Simulation summary

Q: What does GGA-PBE give for MoPAs in Cm (+2.4% uniaxial strain along [100])?
A: The density of states N(E) averaged over approximately E_F ± 0.2 eV is 0.319 states/eV per atom, the strain energy per atom is 7.961 meV/atom and the applied uniaxial stress (σ > 0 for tension) is 6.382 GPa.

Task: estimate the GGA-PBE result for Pt2In3Ga in P-4m2 (+2% uniaxial strain along [100], other dimensions held).
Answer: mean nearest-neighbour distance 2.749 angstrom, smallest first-neighbour distance of platinum 2.712 angstrom and maximum first-shell Pt–neighbour separation r_max 2.832 angstrom

Task: estimate the rev-vdW-DF2 result for MoVSn2Se8 in P2/m.
Answer: density of states N(E) averaged over approximately E_F ± 0.4 eV 0.582 states/eV per atom

Q: What does GGA-PBE give for WMo in R3 (+0.5% [1-100] uniaxial strain)?
A: The unit-cell parameter c is 8.742 angstrom, the calculated density is 14.33 g/cc, the mean nearest-neighbour distance is 2.603 angstrom, the smallest first-neighbour distance of tungsten is 2.528 angstrom, the maximum first-shell W–neighbour separation r_max is 3.118 angstrom and the average transverse strain is -0.167 %.

Task: estimate the vdW-DF-cx result for PbSi3C3Sn in R3m.
Answer: density of states N(E) averaged over approximately E_F ± 0.2 eV 0.229 states/eV per atom

Task: estimate the HSE06@PBE result for Tl2Y2S3O in Pm.
Answer: calculated direct gap E_g,dir 2.520 eV

Task: estimate the GGA-PBEsol result for Ag6SnSb in Pmm2 (+1% biaxial strain in the (001) plane).
Answer: density of states N(E) averaged over approximately E_F ± 0.2 eV 0.242 states/eV per atom and average in-plane stress (tensile positive) 1.199 GPa

Q: What does GGA-PBE give for GeSi5N8 in Pm ((001) in-plane biaxial strain of +1.5%, no out-of-plane cell relaxation)?
A: The electron band mass is 0.44 m₀.

Q: What does GGA-PBEsol give for AuSbAsBr in R3m?
A: The volume per atom is 24.5 Å^3/atom.

Q: What does r²SCAN+rVV10 give for HfVN2 in P4/mmm (magnetic ordering: ferromagnetic) (remark: doubtful: it includes the strain energy of another functional's geometry)?
A: The formation energy from the elements is -1.70 eV atom⁻¹.

Task: estimate the LDA+U result for a 2D sheet of ScCl3.
Answer: E_vac − E_CBM 4.49 eV

Task: estimate the revPBE result for WMo3SeTe7 in P3m1 (remark: doubtful: it includes the strain energy of another functional's geometry).
Answer: formation energy from the elements -0.24 eV atom⁻¹

Task: estimate the GGA-PBE result for MgCdGa4O8 in F-43m ((001) in-plane biaxial strain of +2%).
Answer: static ε_r 12.1

Task: estimate the GGA-PBE result for SrAu2 in P6/mmm.
Answer: elastic constant C13 30.08 GPa, elastic constant C33 50.99 GPa, elastic constant C44 19.42 GPa, Poisson's ratio (Voigt–Reuss–Hill average) 0.355, longitudinal sound velocity v_l (polycrystalline) 2.696 km/s and polycrystalline transverse sound velocity 1.279 km/s

Task: estimate the GGA-PBEsol result for chalcopyrite ZnSiP2.
Answer: calculated density 3.444 g/cc, mean nearest-neighbour distance 2.278 angstrom, cell parameter a 5.356 angstrom, unit-cell parameter c 10.45 angstrom and average of the 4 shortest interatomic distances from the P site 2.301 angstrom
When ZnSiP2 (I-42d) is measured, the density is 3.39 g/cm³ (X-ray) and a = 5.4, c = 10.44 Å.

Task: estimate the GGA-PBEsol result for LiCo3O6 in C2/m.
Answer: calculated band-gap energy 0.00 eV

Q: What does LDA give for a 2D sheet of Sn4S5Se3 (uniaxial ΔL/L_0 = +1% along the in-plane direction orthogonal to a shortest lattice vector) (remark: doubtful)?
A: The ionization energy is 6.29 eV.

Task: estimate the HSE06@PBE result for BaSeTe in Cc.
Answer: calculated direct gap E_g,dir 1.145 eV

Task: estimate the GGA-PBE result for Zr2VMo3 in P63/mmc.
Answer: cell parameter a 5.355 angstrom and unit-cell parameter c 8.642 angstrom

Task: estimate the GGA-PBE result for ScSn2VO6 in P4/mmm.
Answer: calculated density 5.649 g/cc, mean nearest-neighbour distance 2.088 angstrom, cell parameter a 4.006 angstrom, unit-cell parameter c 7.863 angstrom and average of the 12 shortest interatomic distances from the Sn site 2.820 angstrom

Task: estimate the MACE-MPA-0 (machine-learned potential) result for ScCa2TaO6 in Pmm2.
Answer: isotropic shear modulus μ (Hill approximation) 48.50 GPa and Hill Young's modulus E_H 125.7 GPa

Q: What does GGA-PBEsol give for TaAs in F-43m?
A: The calculated density is 8.986 g/cc, the mean nearest-neighbour distance is 2.486 angstrom, the cell parameter a is 5.740 angstrom and the shortest distance between tantalum and a neighbouring atom is 2.486 angstrom.

Q: What does PET-OMat-S (machine-learned potential) give for FePt2Ni4 in R-3m ((0001) in-plane biaxial strain of -0.8%)?
A: The volume per atom is 12.3 Å^3/atom.

Q: What does HSE06@PBE give for β-NaFeO2-type ZnGeN2 ((001) in-plane biaxial strain of +1%)?
A: The calculated direct gap E_g,dir is 2.925 eV.
As measured, unstrained ZnGeN2 (Pna21) has a band gap of 3.2 eV.